{"compound": "Fe2CoNiB4", "space_group": "Pmm2", "system": "1 + 1 superlattice", "method": "PW91", "largest spin moment on one atom [μB]": 0.766}
{"compound": "YAgSn", "space_group": "P63mc", "method": "PBE", "density of states within about 0.4 eV of the Fermi level [states/eV per atom]": 0.221}
{"compound": "Ga2NP", "space_group": "P3m1", "method": "PET-MAD-S 1.6 (machine-learned potential)", "volume [Å³/atom]": 16}
{"compound": "WO2 (tungsten dioxide)", "system": "free-standing 2D crystal, 2L, θ = 180°, O atop O", "method": "PBE0@PBE", "calculated smallest direct gap [eV]": 3.161}
{"compound": "GeBi2SeTe3", "system": "free-standing 2D crystal, bilayer, one layer rotated by 180°, Se directly above Bi", "method": "PET-MAD-S 1.6 (machine-learned potential)", "remark": "doubtful: it includes the strain energy of another functional's geometry", "binding energy of the two layers [J/m²]": 0.131}
{"compound": "Cu2ScGaO4", "space_group": "P-3m1, #164", "system": "1/1 superlattice", "method": "MACE-MPA-0 (machine-learned potential)", "bulk modulus [GPa]": 131}
{"compound": "wurtzite ZnTe", "space_group": "P63mc", "method": "PBE", "calculated band gap [eV]": 1.1, "lab value": "ZnTe (P63mc): band gap 2.3 eV (nanostructure, micro-photoluminescence of single nanowires at room temperature)"}
{"compound": "TiCo2Al", "space_group": "P4/mmm, #123", "method": "PET-OMat-S (machine-learned potential)", "volume [Å³/atom]": 12}
{"compound": "AgTaO3 (silver tantalate)", "space_group": "R-3c, #167", "method": "HSE06@PBE", "calculated band gap [eV]": 3.8}
{"compound": "FePdNi2", "space_group": "P4/mmm, #123", "method": "PBEsol", "energy of formation [eV/atom]": -0.1}
{"compound": "ordered Ta0.5Nb0.5MoS4", "space_group": "Pm, #6", "system": "1/1 superlattice", "method": "LDA", "remark": "doubtful: it includes the strain energy of another functional's geometry", "energy of formation [eV/atom]": -1.3}
{"compound": "Al2SeS", "system": "sheet, two layers, parallel, Se over S", "method": "BLYP+D3", "remark": "doubtful", "electron affinity [eV]": 3.5}
{"compound": "Sn3S2Se", "space_group": "P-3m1, #164", "method": "PBE", "energy of formation [eV/atom]": -0.4}
{"compound": "PdPtSi2", "space_group": "P21/m, #11", "system": "3/3 superlattice", "method": "PBEsol", "density [g/cm³]": 10.08, "mean distance to the nearest neighbour [Å]": 2.425, "lattice constant a [Å]": 5.963, "lattice constant b [Å]": 3.550, "lattice constant c [Å]": 16.70, "β of the conventional cell [°]": 90.04}
{"compound": "TaWN", "space_group": "P3m1", "system": "3 + 3 superlattice", "method": "LDA", "density of states within about 0.4 eV of the Fermi level [states/eV per atom]": 0.502}
{"compound": "ThAg2", "space_group": "P6/mmm, #191", "method": "PET-OMat-S (machine-learned potential)", "elastic constant C44 [GPa]": 26.53, "Poisson's ratio (Hill average)": 0.337, "longitudinal speed of sound in a polycrystal [km/s]": 3.372, "transverse speed of sound in a polycrystal [km/s]": 1.674, "elastic Debye temperature [K]": 196.0}